Simulation summary

| Crystal | Symmetry | System | Method | Remark | Result | expt. |
|---|---|---|---|---|---|---|
| TiVGe | I4/mmm | - | r²SCAN | - | atomic volume 15.0 Å³/atom | - |
| orthorhombic ScGa<sub>2</sub> | Cmcm, orthorhombic | - | LDA | - | atomic volume 17.2 Å³/atom | ScGa2 (Imma): volume = 18.06 Å³/atom (diffraction) |
| Tl2CdZnF6 | Fm-3m | - | PBEsol+U | without LO-TO splitting | highest optical phonon frequency at Γ 496 cm⁻¹ | - |
| rhombohedral ordered ZnS<sub>0.5</sub>Se<sub>0.5</sub> | R3m, rhombohedral | - | LDA | - | computed VBM–CBM gap 1.39 eV | - |
| La2TiNbGe2 | P-4m2 | - | MACE-MPA-0 (machine-learned potential) | - | minimum optical phonon frequency ω<sub>min</sub> at the Γ point (imaginary modes negative) 64.67 cm⁻¹ | - |
| monoclinic La<sub>6</sub>SbPSe<sub>4</sub> | C2/m, monoclinic | on the lattice of La6AsPSe4 | GGA-PBEsol | - | density of states within about 0.4 eV of the Fermi energy 0.473 states/eV per atom | - |
| orthorhombic Zr<sub>2</sub>CoIr<sub>3</sub>In<sub>2</sub> | C222, orthorhombic | +3% biaxial strain in the (010) plane | rev-vdW-DF2 | - | density of states within about 0.2 eV of the Fermi energy 0.465 states/eV per atom; spin polarization around the Fermi energy 10.54 %; maximum atom-resolved spin moment 0.796 μ_B | - |
| monoclinic Sc<sub>2</sub>TeS<sub>2</sub> | Cc, monoclinic | - | r²SCAN | - | direction-averaged hole mass m<sub>h</sub> (harmonic mean) 0.304 m_0; highest Gamma-point phonon wavenumber of the calculated cell 333.6 cm⁻¹; mixing energy relative to Sc<sub>2</sub>S<sub>3</sub> and Sc<sub>2</sub>Te<sub>3</sub> in the C2/c structure 72.92 meV atom⁻¹ | - |
| Zr2NbN3 | Immm | - | HSE06 | - | E<sub>form</sub> -1.59 eV/atom | - |
| tetragonal Cs<sub>2</sub>TeF<sub>4</sub>Br<sub>2</sub> | I4/mmm, tetragonal | - | HSE06 | doubtful | direction-averaged hole mass m<sub>h</sub> (harmonic mean) 1.180 m_0 | - |
| trigonal KPbIrH<sub>6</sub> | P3m1, trigonal | - | r²SCAN | - | electron effective mass 0.72 m_0 | - |
| rhombohedral W<sub>2</sub>CoIr<sub>3</sub> | R-3m, rhombohedral | - | AM05 | not the ground state | magnetization M 0.21 μB/atom | - |